Computed values

Task: estimate the DFT (r2SCAN) result for ordered Cd0.8Zn0.2S0.8Se0.2 (space group R3m, #160).
Answer: ΔEf -0.8 eV per atom

Q: What does DFT (r2SCAN) give for the Nb-Mo-Co compound NbMo4Co (space group F-43m, #216) (lattice parameters set to NbFe4Co values)?
A: The bulk modulus B is 525 GPa.

Q: What does DFT (PBEsol) give for the Fe-Mn-Pd compound Fe5MnPd4 (space group Cmmm, #65)?
A: The density of electronic states g(E) within roughly 0.2 eV on either side of the Fermi level is 0.898 states/eV per atom, the degree of spin polarisation around EF is -49.93 % and the maximum spin magnetic moment on a single atom is 3.274 μ_B.

Task: estimate the r2SCAN+D3(BJ) result for C6H12P2O8 (space group P-1, #2).
Answer: mean atomic volume 10 Å3/atom

Q: What does SevenNet-l3i5 (machine-learned potential) give for In3Ga2N5 (space group I-4m2)?
A: The C44 is 83.03 GPa, the Poisson's ratio (Voigt–Reuss–Hill average) is 0.315, the empirical Vickers hardness estimate is 9.070 GPa, the longitudinal sound speed in the polycrystalline material is 5.873 km s⁻¹, the isotropic aggregate VS is 3.055 km s⁻¹ and the θD from the mean sound velocity is 419.4 K.

Q: What does SevenNet-0 (machine-learned potential) give for Mg2SnS4 (magnesium tin sulfide) (space group I-42m, #121) (+3.6% equibiaxial strain in (100), other strain components zero)?
A: The strain energy per atom is 13.21 meV per atom and the average of the two in-plane principal stresses (tension taken as positive) is 2.053 GPa.

Q: What does DFT (PBEsol) give for Ba2IrZnO6 (barium iridium zinc oxide) (space group Fm-3m, #225)?
A: The mean atomic volume is 13 Å3/atom.

Q: What does PET-OMat-S (machine-learned potential) give for Ca4CdSn2 (space group R-3m)?
A: The ΔEf is -0.6 eV per atom.

Q: What does DFT (r2SCAN) give for the Sc-Ag-Li-Al compound Sc4Ag2LiAl (space group R-3m, #166)?
A: The ΔEf is -0.2 eV per atom.

Q: What does HSE12 give for the Cr-Ag-Cu compound Cr2AgCu (space group P4/mmm, #123) (remark: doubtful: it relaxed to a cell whose proportions differ from the given one's by over 8%)?
A: The mean atomic volume is 16 Å3/atom.

In the lab, CsTaN2 (Fd-3m) shows a band gap of 2.2 eV (powder, diffuse reflectance).
Q: What does r2SCAN0 give for filled beta-cristobalite-type CsTaN2 (space group Fd-3m)?
A: The calculated min. direct gap is 4.057 eV and the median of the energy distribution of optical transitions is 7.854 eV.

Task: estimate the PET-OMAD-S (machine-learned potential) result for K4TlInCl6 (potassium thallium indium chloride) (space group C2/m, #12) (+0.5% isotropic strain within the (010) plane).
Answer: strain energy per atom 0.157 meV per atom and average of the two in-plane principal stresses (tension taken as positive) 0.160 GPa